DFT results

formula & space group & case & method & remark & result & experiment \\
\hline
RuFe & Pm-3m & - & DFT-PBEsol & - & formation energy from the elements 0.21 eV atom⁻¹ & - \\
molybdenum ditelluride (MoTe$_{2}$) & - & 2D slab, under an in-plane biaxial strain of +2.4% & DFT-PBEsol & - & lowest ω$_{opt}$(Γ) (< 0 if imaginary) 116.6 cm-1 & - \\
lithium orthothiophosphate (Li$_{3}$PS$_{4}$) & I-42m & at p = 2.5 GPa & DFT-PBE & - & lowest ω$_{opt}$(Γ) (< 0 if imaginary) 91.53 cm-1 & - \\
MgCd$_{2}$ZnTe$_{4}$ & Cm & - & MACE-MPA-0+D3(BJ) (machine-learned potential) & - & Voigt–Reuss–Hill shear modulus 12.40 GPa; VRH Young's modulus 33.83 GPa & - \\
Nb$_{3}$Co$_{3}$Ge$_{2}$Si & P-62m & -3% biaxial strain in (10-10), no Poisson relaxation & DFT-PBE & - & density of states within about 0.2 eV of the Fermi energy 0.697 states/eV per atom; near-E$_{F}$ spin polarization -0.83 %; largest single-site spin moment (m$_{max}$) 0.432 Bohr magnetons & - \\
PdCoSe$_{2}$ & R-3m & - & PET-OMat-S (machine-learned potential) & without LO-TO splitting & highest-frequency Γ mode without LO–TO splitting 269 cm-1 & - \\
BaSrNiAsO$_{6}$ & F-43m & - & DFT-PBEsol & - & cell parameter a 7.736 Å; ρ 6.521 g/cm^3; average nearest-neighbor distance 2.069 Å; shortest Ni–neighbor distance in the first coordination shell 1.976 Å; longest Ni bond length in the first coordination shell 1.976 Å & - \\
HfZrSe$_{4}$ & I-4m2 & at p = 1.5 GPa & DFT-PBEsol & - & dilatation ΔV/V -4.049 % & - \\
CaCdCl$_{4}$ & - & 2D slab, -3% in-plane uniaxial strain perpendicular to the shortest lattice vector & DFT-PBE & - & electron affinity 3.98 eV & - \\
HgMnTe$_{2}$ & P-4m2 & - & DFT-PBEsol & not the ground state; doubtful & density of states within about 0.2 eV of the Fermi energy 0.118 states/eV per atom; near-E$_{F}$ spin polarization 5.19 % & - \\
cubic Laves phase SrPd$_{2}$ & - & - & DFT-PBEsol & - & V/N 19.6 A^3/atom & volume = 19.97 Å³/atom (diffraction) \\
BaSc2HfO6 & P4/mmm & - & DFT-PBEsol & - & V/N 12.7 A^3/atom & - \\